ordered ReS₀.₇₅Te₁.₂₅ (space group P3m1, no. 156) by rev-vdW-DF2 -> mean density of states in a window of roughly ±0.4 eV centred on E_F 0.765 states/eV per atom
LiAlSn₂P₄ (lithium aluminum tin phosphide) (space group I-4, no. 82), pressure: 6 GPa by PBE -> unit-cell edge length a 5.531 Å, cell parameter along the c axis 11.22 Å, crystal density 3.822 g/cm^3, mean nearest-neighbour distance 2.363 Å, shortest Al–neighbor distance in the first coordination shell 2.341 Å, d_max from Al to its first coordination shell 2.341 Å
ordered Sc₀.₇₅In₀.₂₅N (space group Pm-3m, no. 221), pressure: 20 GPa by WC -> atomic volume 11 Å³/atom
FePt₂Li intermetallic (space group P4/mmm, no. 123) by WC (remark: not the ground state) -> total magnetic moment per atom 1.0 μB/atom
ordered Sc₀.₅In₀.₅N (space group R-3m, no. 166) by BLYP -> m_e* 0.74 mₑ
ordered Ba₀.₅Ca₀.₅HfO₃ (space group Pmm2, no. 25) by PBE -> m_e* 0.65 mₑ
MgCo₇O₈ (magnesium cobalt oxide) (space group P3m1, no. 156), -0.75% strain applied along the [0001] axis by PBE (remark: not the ground state) -> average transverse strain 0.262 %
ordered LiTa₀.₅Nb₀.₅O₃ (space group P4/m, no. 83) by MACE-MPA-0 (machine-learned potential) -> Voigt–Reuss–Hill shear modulus 92.71 GPa, Young's modulus E in the Hill approximation 227.9 GPa, elastic constant C11 223.2 GPa, elastic constant C12 96.18 GPa, elastic constant C13 57.45 GPa, elastic constant C33 423.1 GPa
24R-carborundum (space group R3m, no. 160), (0001) in-plane biaxial strain of +3% by PET-OMAD-S (machine-learned potential) -> atomic volume 11 Å³/atom; vs lab value: unstrained SiC (24-layer polytype, R3m): volume = 10.37 Å³/atom (diffraction)
BaSrZrRuO6 (space group Pmmm) by PBE (remark: doubtful) -> E_f -2.5 eV per atom
ordered Hf₀.₅Ti₀.₅N (space group Pmmn, no. 59), (001) in-plane biaxial strain of +0.75% by PBE -> d_max from Hf to its first coordination shell 2.262 Å, strain perpendicular to the (001) plane -0.460 %
titanium(IV) oxide (space group Fd-3m, no. 227) by PBE -> atomic volume 25 Å³/atom; vs lab value: TiO2 (P42/mnm): volume = 10.40 Å³/atom (diffraction)